LiH (lithium hydride) (space group R3m) by M06-2X -> computed lowest direct bandgap 6.603 eV
Au$_{2}$SSnTe$_{3}$Zn (space group Cm) by DFT-HSE06 (remark: doubtful) -> computed lowest direct bandgap 0.400 eV
tetragonal zircon BiVO4 (space group I41/amd) by PBEsol+SOC -> computed lowest direct bandgap 2.391 eV
tetragonal BaO2 (space group I4/mmm), -4.5% biaxial strain in the (110) plane, other dimensions held by GW (G₀W₀@HSE06) -> computed lowest direct bandgap 4.290 eV
scandium indium yttrium nitride Sc$_{3}$InY$_{2}$N$_{6}$ (space group P3m1) by DFT-HSE06 -> computed lowest direct bandgap 2.076 eV
wolframite-type MgMoO4 (space group P2/c), -1.2% biaxial strain in the (001) plane by DFT-PBEsol -> computed lowest direct bandgap 2.636 eV; vs measured: unstrained MgMoO4 (C2/m): band gap = 4.97 eV (single crystal, optical absorption edge)
double perovskite barium zinc tungstate by DFT (LDA) -> computed lowest direct bandgap 3.051 eV
NO$_{4}$Rb$_{2}$Tl (space group Imm2) by DFT-PBEsol -> computed lowest direct bandgap 2.966 eV
magnesium cadmium mercury selenide MgCdHg$_{3}$Se$_{5}$ (space group R3m) by HISS -> computed lowest direct bandgap 0.860 eV
Cd$_{3}$S$_{4}$TeZn$_{2}$ (space group R3m) by HISS+SOC -> computed lowest direct bandgap 1.227 eV
sodium tin hydride Na$_{2}$SnH$_{6}$ (space group Fm$\bar{3}$m) by DFT-r2SCAN -> computed lowest direct bandgap 1.350 eV
LuOF (lutetium oxyfluoride) (space group P2$_{1}$/c) by DFT-HSE06 -> computed lowest direct bandgap 6.484 eV
magnesium tin oxide MgSnO$_{2}$ (space group I4mm), +1% biaxial strain parallel to (100), zero out-of-plane strain by B3LYP -> computed lowest direct bandgap 3.487 eV
KAu (potassium auride) (space group Fm$\bar{3}$m) by TASK -> computed lowest direct bandgap 4.209 eV
MgV2O6 (space group C2/m), +0.8% biaxial strain in the (001) plane by DD-r²SCANH (remark: doubtful: this method may have relaxed the cell to another structure than the given one) -> computed lowest direct bandgap 5.441 eV
zincblende magnesium selenide, (110) in-plane biaxial strain of +1% by DFT (LDA) -> computed lowest direct bandgap 2.439 eV; vs measured: unstrained MgSe (zinc blende, F-43m): band gap = 4.05 eV (300 K)